{"compound": "yttrium scandium indium nitride (Y2Sc4InN7)", "space_group": "C2/m", "method": "HSEsol", "computed largest spacing between adjacent energy levels near the Fermi level [eV]": 1.440, "computed energy gap between occupied and unoccupied states [eV]": 1.440}
{"compound": "Cd7S2Se3Te2", "space_group": "Cm", "system": "I-for-Te substitution (site 1 of 2), sublattice concentration 1/6", "method": "HSE06 hybrid DFT", "computed largest spacing between adjacent energy levels near the Fermi level [eV]": 0.580, "computed energy gap between occupied and unoccupied states [eV]": 0.000}
{"compound": "wolframite-type ScNbO4", "space_group": "P2/c", "system": "Cd substituting for Nb, 1 in 4", "experimental value": "undoped ScNbO4 (monoclinic wolframite-type, P2/c): band gap 4.8 eV (powder, UV-vis diffuse reflectance)", "method": "r2SCANh", "computed largest spacing between adjacent energy levels near the Fermi level [eV]": 2.795, "computed energy gap between occupied and unoccupied states [eV]": 0.705, "total magnetic moment per cell [μ_B]": 3, "largest atomic spin magnetic moment [μ_B]": 0.827}
{"compound": "mercury zinc sulfide (HgZn4S5)", "space_group": "I-4", "system": "neutral H interstitial, 30-site supercell", "method": "DD-PBE0", "computed largest spacing between adjacent energy levels near the Fermi level [eV]": 1.679, "computed energy gap between occupied and unoccupied states [eV]": 0.521, "total magnetic moment per cell [μ_B]": 1, "largest atomic spin magnetic moment [μ_B]": 0.093}
{"compound": "thallium mercury indium chloride (TlHgInCl6)", "space_group": "P312", "system": "neutral H interstitial, 27-site supercell", "method": "DD-RSH-CAM", "remark": "doubtful", "computed largest spacing between adjacent energy levels near the Fermi level [eV]": 2.369}
{"compound": "Al2Ga4PAs5", "space_group": "P1", "method": "WC", "computed largest spacing between adjacent energy levels near the Fermi level [eV]": 0.925, "computed energy gap between occupied and unoccupied states [eV]": 0.925}
{"compound": "strontium lead hafnium oxide (SrPbHf2O6)", "space_group": "Amm2", "method": "r2SCAN0", "computed largest spacing between adjacent energy levels near the Fermi level [eV]": 5.745, "computed energy gap between occupied and unoccupied states [eV]": 5.745}
{"compound": "tin disulfide (SnS2)", "space_group": "Fd-3m", "system": "Mg-for-Sn substitution, doped with 6.25% magnesium", "experimental value": "undoped SnS2 (hexagonal, P-3m1): band gap 2.22 eV (300 K)", "method": "HSE06 hybrid DFT", "computed largest spacing between adjacent energy levels near the Fermi level [eV]": 1.415, "computed energy gap between occupied and unoccupied states [eV]": 0.276, "total magnetic moment per cell [μ_B]": 2, "largest atomic spin magnetic moment [μ_B]": 0.451}
{"compound": "Cs4HCl2Br", "space_group": "P2/m", "system": "neutral Cl vacancy (site 2 of 2), 32-site supercell", "method": "r2SCAN meta-GGA", "computed largest spacing between adjacent energy levels near the Fermi level [eV]": 2.421, "computed energy gap between occupied and unoccupied states [eV]": 0.759}
{"compound": "Cr2Si2O7", "space_group": "C2/m", "method": "HSE12", "remark": "not the ground state", "computed largest spacing between adjacent energy levels near the Fermi level [eV]": 4.937, "computed energy gap between occupied and unoccupied states [eV]": 4.937, "largest atomic spin magnetic moment [μ_B]": 2.643}
{"compound": "α-MoO3", "space_group": "Pnma", "system": "Ge substituting for Mo, 25% Ge", "experimental value": "undoped MoO3 (Pnma): band gap 2.9 eV (direct)", "method": "DSH", "remark": "doubtful", "computed largest spacing between adjacent energy levels near the Fermi level [eV]": 2.929}
{"compound": "huanzalaite (magnesium tungstate)", "system": "Mo-for-Mg substitution, sublattice concentration 1/4", "experimental value": "undoped MgWO4 (P2/c): band gap 4.95 eV (77 K, excitation threshold of thermally stimulated luminescence)", "method": "HSE06 hybrid DFT", "computed largest spacing between adjacent energy levels near the Fermi level [eV]": 2.144, "computed energy gap between occupied and unoccupied states [eV]": 0.752, "total magnetic moment per cell [μ_B]": 4}
{"compound": "Sn2GeSi11", "space_group": "Cm", "method": "HSE06 hybrid DFT", "computed largest spacing between adjacent energy levels near the Fermi level [eV]": 0.531, "computed energy gap between occupied and unoccupied states [eV]": 0.531}
{"compound": "Zn4STe3", "space_group": "R3m", "system": "neutral Zn-on-Te antisite (site 3 of 3), 32-atom cell", "method": "LC-ωPBE", "remark": "doubtful: the k-mesh, or the interpolation on it, may be too coarse", "computed largest spacing between adjacent energy levels near the Fermi level [eV]": 1.874, "computed energy gap between occupied and unoccupied states [eV]": 1.874}
{"compound": "Zn4HgS2Te3", "space_group": "R3m", "method": "HISS", "computed largest spacing between adjacent energy levels near the Fermi level [eV]": 0.553, "computed energy gap between occupied and unoccupied states [eV]": 0.553}
{"compound": "Mo3WS4Te4", "space_group": "Cm", "method": "r2SCAN+rVV10", "computed largest spacing between adjacent energy levels near the Fermi level [eV]": 0.592, "computed energy gap between occupied and unoccupied states [eV]": 0.592}
{"compound": "Al5GaAs4Sb2", "space_group": "P3m1", "system": "neutral Sb antisite on the As site (site 3 of 4), 48-site supercell", "method": "HISS", "computed largest spacing between adjacent energy levels near the Fermi level [eV]": 0.891, "computed energy gap between occupied and unoccupied states [eV]": 0.891}
{"compound": "Mg8PSe7", "space_group": "Imma", "system": "middle one of the dopant pairs", "method": "DFT (PBEsol)", "computed largest spacing between adjacent energy levels near the Fermi level [eV]": 1.774, "computed energy gap between occupied and unoccupied states [eV]": 0.333}
{"compound": "BaZnPb intermetallic", "space_group": "P63/mmc", "system": "Cd-for-Zn substitution, sublattice concentration 1/8", "method": "Hartree-Fock", "computed largest spacing between adjacent energy levels near the Fermi level [eV]": 3.931, "computed energy gap between occupied and unoccupied states [eV]": 3.931}
{"compound": "Mg3Cd3Se5Te", "space_group": "P3m1", "method": "r2SCANh", "computed largest spacing between adjacent energy levels near the Fermi level [eV]": 1.514, "computed energy gap between occupied and unoccupied states [eV]": 1.514}
{"compound": "RhRb5SeO2", "space_group": "P4/mmm", "system": "neutral Rb vacancy (13-fold site), 36-site supercell", "method": "r2SCAN meta-GGA", "computed largest spacing between adjacent energy levels near the Fermi level [eV]": 1.195, "computed energy gap between occupied and unoccupied states [eV]": 0.000}
{"compound": "BaYAgTe3", "space_group": "Cmcm", "system": "Bi substituting for Te (3-fold site), 1 in 18", "method": "DFT-LDA", "computed largest spacing between adjacent energy levels near the Fermi level [eV]": 0.481, "computed energy gap between occupied and unoccupied states [eV]": 0.000}
{"compound": "CdMgSSe", "space_group": "Cm", "system": "Cu-for-Mg substitution (next to 1 S and 3 Se), sublattice concentration 1/8", "method": "DD-r2SCANH", "computed largest spacing between adjacent energy levels near the Fermi level [eV]": 1.543, "computed energy gap between occupied and unoccupied states [eV]": 0.000, "largest atomic spin magnetic moment [μ_B]": 0.383}
{"compound": "strontium palladium fluoride (SrPdF6)", "space_group": "R-3", "system": "S-for-F substitution, sublattice concentration 1/24", "method": "DD-r2SCANH", "computed largest spacing between adjacent energy levels near the Fermi level [eV]": 4.511, "computed energy gap between occupied and unoccupied states [eV]": 4.511, "total magnetic moment per cell [μ_B]": 1, "largest atomic spin magnetic moment [μ_B]": 0.669}
{"compound": "magnesium cadmium oxide (MgCdO2)", "space_group": "I-42d", "system": "neutral Mg vacancy, 32-site supercell", "method": "AM05", "remark": "doubtful", "computed largest spacing between adjacent energy levels near the Fermi level [eV]": 1.028}
{"compound": "Al5P2Sb3", "space_group": "I-4m2", "system": "O-for-P substitution, sublattice concentration 1/10", "method": "r2SCANh", "computed largest spacing between adjacent energy levels near the Fermi level [eV]": 0.754, "computed energy gap between occupied and unoccupied states [eV]": 0.754, "total magnetic moment per cell [μ_B]": 1}
{"compound": "GaZnNO", "space_group": "Pmc21", "method": "DFT (PBEsol)", "computed largest spacing between adjacent energy levels near the Fermi level [eV]": 1.199, "computed energy gap between occupied and unoccupied states [eV]": 1.199}
{"compound": "majindeite (Mo3Mg2O8)", "system": "La-for-Mo substitution, sublattice concentration 1/6", "method": "HSE06 hybrid DFT", "remark": "doubtful: the cells may differ in a second way, such as a distortion that only some of them made, so their differences needn't come from the stated change", "computed largest spacing between adjacent energy levels near the Fermi level [eV]": 1.116, "computed energy gap between occupied and unoccupied states [eV]": 0.000}
{"compound": "wurtzite-stannite HgCu2SiS4", "system": "Ru-for-Cu substitution, sublattice concentration 1/8", "method": "HSE06 hybrid DFT", "computed largest spacing between adjacent energy levels near the Fermi level [eV]": 1.169, "computed energy gap between occupied and unoccupied states [eV]": 1.169, "total magnetic moment per cell [μ_B]": 3, "largest atomic spin magnetic moment [μ_B]": 2.061}
{"compound": "Al3Ga3P5As", "space_group": "P2", "system": "Zn-for-Al substitution (next to 1 As and 3 P), sublattice concentration 1/6", "method": "HSE06 hybrid DFT", "remark": "doubtful: the run may have ended in a false, metastable or unconverged electronic or spin state", "computed largest spacing between adjacent energy levels near the Fermi level [eV]": 1.726}
{"compound": "In4Zn4PO9", "space_group": "Cm", "system": "widely separated impurity pair", "method": "HISS", "remark": "doubtful: the moment doesn't fit the electron count, so bands are partly filled on this k-mesh", "computed largest spacing between adjacent energy levels near the Fermi level [eV]": 0.484, "computed energy gap between occupied and unoccupied states [eV]": 0.000, "total magnetic moment per cell [μ_B]": 1.5, "largest atomic spin magnetic moment [μ_B]": 0.528}
{"compound": "cesium lanthanum lead fluoride (CsLaPbF6)", "space_group": "P3", "system": "neutral F self-interstitial, 27-site supercell", "method": "HSE06 hybrid DFT", "computed largest spacing between adjacent energy levels near the Fermi level [eV]": 4.516, "computed energy gap between occupied and unoccupied states [eV]": 1.554, "total magnetic moment per cell [μ_B]": 1, "largest atomic spin magnetic moment [μ_B]": 0.225}